Calculated properties

Q: What does r2SCAN+rVV10 give for alpha-SnS?
A: The shear modulus G is 18 GPa and the elastic modulus is 46 GPa.
When SnS (Pnma) is measured, the shear modulus is 23.11 GPa (polycrystal, 97% dense, ultrasonic speeds) and the Young's modulus is 39.6 GPa (ultrasonic pulse echo).